## CrPt (P4/mmm)
PET-OMat-S (machine-learned potential) results
atomic volume: 13 A^3/atom

## In6AlGa3P2As8 (C2)
DFT-PBEsol results
atomic volume: 25 A^3/atom

## GeSi5 (P2/c)
DFT (LDA) results
atomic volume: 20 A^3/atom

## LaMnIn5 (#123)
DFT-PBEsol results
atomic volume: 24 A^3/atom

## La2H4BrCl (#10)
HSE06+D3 results
atomic volume: 18 A^3/atom

## Sr8ZnAg (#65)
WC results
atomic volume: 39 A^3/atom

## Sc6GeTe3S2 (#5)
DFT-r2SCAN results
atomic volume: 22 A^3/atom

## Cs2TiF6 (Fm-3m)
DFT-PBEsol results
atomic volume: 20 A^3/atom
measured: Cs2TiF6 (P-3m1): volume = 18.59 Å³/atom (295 K, diffraction)

## HfTe3Se (#40)
DFT-PBEsol results
atomic volume: 28 A^3/atom

## In5NP2As2 (#8)
DFT-PBEsol results
atomic volume: 24 A^3/atom

## AlB2 (P6/mmm)
DFT-PBEsol results
atomic volume: 8 A^3/atom

## ZrPd6Sb (#123)
HSEsol results
atomic volume: 16 A^3/atom

## Hf2TaS5Te (#8)
r²SCAN+D3(BJ) results
atomic volume: 23 A^3/atom

## Cs4CaF5 (#87)
SevenNet-l3i5 (machine-learned potential) results
atomic volume: 30 A^3/atom

## Mg4Pt2PdIn (#12)
DFT-HSE06 results
atomic volume: 17 A^3/atom

## Zn2Si2AsP3 (#5)
PET-OMAD-S (machine-learned potential) results
atomic volume: 19 A^3/atom

## In3Ga2PSb4 (#44)
DFT-PBEsol results
atomic volume: 30 A^3/atom

## LiGdO2 (#62)
SevenNet-0 (machine-learned potential) results
atomic volume: 13 A^3/atom

## MoSi3C4 (#8)
PET-OMat-S (machine-learned potential) results
atomic volume: 11 A^3/atom

## MgPtSn (#189)
r²SCAN+D3(BJ) results
atomic volume: 19 A^3/atom

## Mg3SeS2 (#6)
DFT-HSE06 results
atomic volume: 24 A^3/atom

## HfZr5GaSb2 (#38)
PET-OMAD-S (machine-learned potential) results
atomic volume: 21 A^3/atom

## AgBC4P3N (R3m)
DFT-r2SCAN results
atomic volume: 25 A^3/atom

## Cu3AgBi2O6 (#14)
DFT-PBEsol results
atomic volume: 14 A^3/atom

## Sr4ZnCdGe4O2S12 (P-4)
vdW-DF3-opt2 results
atomic volume: 23 A^3/atom

## V2GaSi3 (#43)
DFT-PBEsol results
atomic volume: 15 A^3/atom

## Cs2AsP2 (#12)
PBEsol+D3(BJ) results
atomic volume: 34 A^3/atom

## SrBiO3 (#148)
DFT-r2SCAN results
atomic volume: 16 A^3/atom
measured: SrBiO3 (P21/c): volume = 15.38 Å³/atom (diffraction)

## Hf4Se5S3 (Pm)
r²SCAN+D3(BJ) results
atomic volume: 24 A^3/atom

## Fe2CoSn3 (#65)
DFT-HSE06 results
remark: doubtful
atomic volume: 19 A^3/atom

## LiGaSi (F-43m)
DFT-r2SCAN results
atomic volume: 17 A^3/atom
measured: volume = 18.83 Å³/atom (diffraction)

## Ti2RhS4 (#12)
PET-MAD-S 1.6 (machine-learned potential) results
atomic volume: 17 A^3/atom